| compound | symmetry | system | theory | remark | result | experimental value |
|---|---|---|---|---|---|---|
| monoclinic Cs1 S2 Sb1 | P2₁/c | r2SCAN+rVV10 optimized structure | an optimally tuned hybrid with spin-orbit coupling | - | theoretical minimum direct band gap 3.21 eV | - |
| calcium metagermanate perovskite | Pnma | - | PBE | - | C33 291 GPa; C44 109 GPa; C66 128 GPa | - |
| orthorhombic Na1 O5 V2 | Pmmn | - | r2SCAN+D4, with PBEsol+U's ε∞ | - | total (electronic + ionic) dielectric constant 13 | static permittivity 10.2 (single crystal, along a, far-infrared interference fringes at 1.2 THz) |
| marokite (CaMn₂O₄) | - | - | r²SCAN | - | mean atomic volume 11 Å³/atom | volume 10.89 Å³/atom (293 K, diffraction) |
| L12 YbIn₃ | - | - | rev-vdW-DF2 | - | formation energy -0.4 eV/atom | - |
| grossular garnet Ca₃Al₂Si₃O₁₂ | - | - | r2SCAN0 | - | mean atomic volume 10 Å³/atom | volume 10.38 Å³/atom (diffraction) |
| wurtzite gallium(III) nitride | - | - | LDA | - | C33 410 GPa; C44 96.7 GPa; C66 115 GPa | C33 398 GPa (wurtzite, single crystal, bulk), C44 105 GPa (single crystal, 300 K), C66 123 GPa (wurtzite, single crystal, bulk) |
| monoclinic In2 Li2 S6 Si1 | Cc | using the r²SCAN-relaxed structure | G0W0 from r2SCAN | - | theoretical minimum direct band gap 3.92 eV | optical gap 3.61 eV (at an unstated temperature) |
| cubic Gd1 Pt2 | Fd3̄m | - | RPBE | - | spin moment of gadolinium 6.95 μ_B | - |
| monoclinic I5 La1 O16 V1 | P2₁/c | - | SCAN | - | formation energy -1.1 eV/atom | - |
| tetragonal Nd10 O1 Se14 | I4₁/acd | - | PBEsol | 4f levels left out | theoretical band gap 1.3 eV | - |
| orthorhombic beryllium silicon nitride | - | - | rev-vdW-DF2 | - | formation energy -1.4 eV/atom | - |
| cubic Mg₂Si (magnesium silicide) | Fm3̄m | - | BLYP | - | vL 7.48 km s⁻¹; transverse sound velocity vt 4.76 km s⁻¹; Debye temperature 556 K | Debye temperature 578 K (from elastic constants, from measured elastic constants) |
| rhombohedral zinc germanate | - | using the r²SCAN-relaxed structure | G0W0 from r2SCAN, plus r2SCAN's shift by spin-orbit coupling | - | theoretical band gap 4.9 eV | band gap 4.68 eV |
| cubic Dy1 Ni1 Sb1 | F4̄3m | - | r2SCANh | 4f levels left out | theoretical minimum direct band gap 1.67 eV | - |
| scheelite strontium tungstate | I4₁/a | - | PBE+U | without LO-TO splitting | highest-frequency Γ mode without LO–TO splitting 897 cm⁻¹ | highest zone-centre phonon 921 cm⁻¹ (room-temperature Raman scattering) |